BaCaNb2B8 (space group Immm) by BEEF-vdW => heat of formation -0.4 eV atom⁻¹
Au3AsTe4 (space group I-42m), ε_biax = +1.5% in the (001) plane by r2SCAN => cell volume per atom 31 A^3/atom
YTiCu2 (space group P4/mmm) by HSE12s => theoretical bandgap energy 0.0 eV
Ba2AuP (space group R-3m) by r2SCAN => theoretical bandgap energy 0.9 eV
Pb4HgSTe4 (space group R3m) by PBEsol => lowest optical-branch frequency at the BZ center (negative for an imaginary mode) 30.52 cm⁻¹
Na2CdSnSTe3 (space group Cm) by rMGGAC => theoretical bandgap energy 1.1 eV
V3ZnC2 (space group P63/mmc) by r²SCAN+rVV10 => heat of formation -0.5 eV atom⁻¹
LaInS2 (space group R3m) by LDA => electron effective mass 1.73 m₀
Sr3PbO4 (space group Amm2) by SevenNet-0 (machine-learned potential) => heat of formation -2.3 eV atom⁻¹
3R-NbS2, shear strain of +1.5% between the [11-20] and [0001] directions by HSE06+D3(BJ) => theoretical bandgap energy 0.0 eV [experimental value: unstrained NbS2 (phase not stated): band gap 0 eV (a metal, no gap)]
K3Sc3Te5Se (space group Cm) by r²SCAN+D3(BJ)-ATM (remark: doubtful) => electron effective mass 0.69 m₀
Hg3ZnSe4 (space group I-42m) by PBEsol => bulk modulus K 55 GPa
AgAlS2 (space group P42/m) by TPSS => theoretical minimum vertical band gap 3.269 eV [experimental value: AgAlS2 (I-42d): band gap 3.19 eV (the energy of the direct band-edge exciton, at 300 K, by thermoreflectance spectroscopy, on a single crystal)]
Zn2Sn (space group Fm-3m) by HSE06 => lowest optical-branch frequency at the BZ center (negative for an imaginary mode) 110.3 cm⁻¹
Na2YBiTe3Se (space group Pm) by PBEsol (remark: without LO-TO splitting) => highest Γ-point phonon frequency 179 cm⁻¹
KPH2 (space group Imm2) by HSE06 => theoretical bandgap energy 3.0 eV